Calculated properties

Formula & Space group & Case & Functional & CBM depth below vacuum [eV] & experiment \\
\hline
Cu2InGaTe2Se2 & C2, no. 5 & (11-1) facet, terminated by Se over Ga, from the bulk band edges & hybrid DFT (HSE06) & 4.44 & - \\
Ca2YSbO6 & R-3, no. 148 & (01-12) facet, terminated by O over O and YSb, from the bulk band edges & DFT (r2SCAN) & 1.22 & - \\
MgV2O6 & C2/c & (11-1) surface, ending in O over V, from the bulk band edges & hybrid DFT (HSE06) & 5.26 & - \\
Sb4SiTe7 & P-3m1, no. 164 & (0001) facet, terminated by Te over Sb, Te and Si, from the bulk band edges & r2SCAN+rVV10 & 4.22 & - \\
Cs3YF6 & I4/mmm & (110) surface, ending in half a plane of Cs over 2 F, from the bulk band edges & DFT (r2SCAN) & 0.13 & - \\
C4H14F2N2O10P2U2 & P-1, no. 2 & (100) facet, terminated by O over a half-occupied layer of F and H, from the bulk band edges & hybrid DFT (HSE06) & 4.04 & - \\
orthorhombic SrPbO3 & Pnma, no. 62 & (100) facet, terminated by 2 O over SrO, from the bulk band edges & DFT (r2SCAN) & 5.66 & - \\
Sr5As4 & Cmce, no. 64 & (001) facet, terminated by 2 Sr over As, from the bulk band edges & r2SCAN+rVV10 & 1.76 & - \\
C2H7N4NaO2 & Pnma & (110) surface, ending in H (out of H4N4) over H (out of NaCHO2), C (out of CHN2), half a plane of H, HN2 (out of CHN2), NaCO2 (out of NaCHO2), H, H3N4 (out of H4N4) and H, from the bulk band edges & hybrid DFT (HSE06) & 0.89 & - \\
CuGaTeSe & Cc, no. 9 & (11-1) facet, terminated by Cu over Se, from the bulk band edges & hybrid DFT (HSE06) & 4.09 & - \\
spinel Y2CdS4 & Fd-3m & (100) surface, ending in half a plane of Cd over Y2S4, from the bulk band edges & r2SCAN+rVV10 & 4.30 & - \\
MnSnF4 & P-1, no. 2 & (001) facet, terminated by Sn over 2 F, from the bulk band edges & r2SCAN+U & 2.36 & - \\
Y2CoF8 & C2/m, no. 12 & (001) facet, terminated by F over 2 F, from the bulk band edges & r2SCAN+U & 3.19 & - \\
polar orthorhombic ZrO2 & - & (010) facet, terminated by O over Zr, O and O, from the bulk band edges & hybrid DFT (HSE06) & 2.91 & ZrO2 (phase not stated): electron affinity 2.07 eV \\
Y2Se2S & Immm & (101) surface, ending in YSe over S, from the bulk band edges & r2SCAN+rVV10 & 3.28 & - \\
AgAlTeS & Cc & (110) surface, ending in Te over Al, from the bulk band edges & hybrid DFT (HSE06) & 3.68 & - \\
Aurivillius-phase Bi2W2O9 & Pbcn, no. 60 & (100) facet, terminated by a half-occupied layer of O over O and W, from the bulk band edges & DFT (r2SCAN) & 5.46 & - \\
rock-salt NaBr & Fm-3m & (100) surface, ending in NaBr over NaBr, from the bulk band edges & r2SCAN+rVV10 & 1.59 & NaBr (Fm-3m): electron affinity 0.4 eV (experimental parameter quoted from the review by Poole et al.) \\
CaTi4(PO4)6 & R-3, no. 148 & (0001) facet, terminated by Ti over 3 O, from the bulk band edges & hybrid DFT (HSE06) & 4.41 & - \\
Na3La9O3(BO3)8 & P-62m & (10-10) surface, ending in half a plane of O over 2 La, from the bulk band edges & DFT (r2SCAN) & 1.59 & - \\
C12H16CaK2N12O16 & C2/m, no. 12 & (110) facet, terminated by 2 H over 2 O, from the bulk band edges & r2SCAN+rVV10 & 1.70 & - \\
VIrGe & F-43m, no. 216 & (311) facet, terminated by a half-occupied layer of Ir over V, from the bulk band edges & DFT (r2SCAN) & 3.80 & - \\
mitscherlichite (K2CuCl4·2H2O) & - & (110) facet, terminated by a half-occupied layer of K over Cl, from the bulk band edges & DFT (r2SCAN) & 4.24 & - \\
BaB12H12 & P31c & (11-20) surface, ending in half a plane of H over half a plane of H, half a plane of H, B, H, B, B, half a plane of H and B, from the bulk band edges & hybrid DFT (HSE06) & 1.46 & - \\
SrRhTeO6 & P312, no. 149 & (10-11) facet, terminated by O over O and Te, from the bulk band edges & hybrid DFT (HSE06) & 5.35 & - \\
BiMnGaO5 & Pbam, no. 55 & (001) facet, terminated by a half-occupied layer of Bi2O2 over MnO2, from the bulk band edges & r2SCAN+U & 3.52 & - \\
calcite-type CrBO3 & - & (10-14) facet, terminated by O over CrBO, from the bulk band edges & hybrid DFT (HSE06) & 3.62 & - \\
Al2SbAs & I-42d, no. 122 & (001) facet, terminated by a half-occupied layer of Al over SbAs, from the bulk band edges & hybrid DFT (HSE06) & 3.83 & - \\
Bi(HSeO3)(SeO3) & Cmc2_1, no. 36 & (010) facet, terminated by O over H, from the bulk band edges & hybrid DFT (HSE06) & 2.60 & - \\
Ba3Se4I2 & C2/c, no. 15 & (110) facet, terminated by BaI over Se, from the bulk band edges & r2SCAN+rVV10 & 2.43 & - \\
CdSO4 & Cmcm, no. 63 & (110) facet, terminated by a half-occupied layer of Cd over O, from the bulk band edges & hybrid DFT (HSE06) & 2.93 & - \\
Hf3TiO8 & P-1, no. 2 & (010) facet, terminated by 2 O over O, from the bulk band edges & hybrid DFT (HSE06) & 3.86 & - \\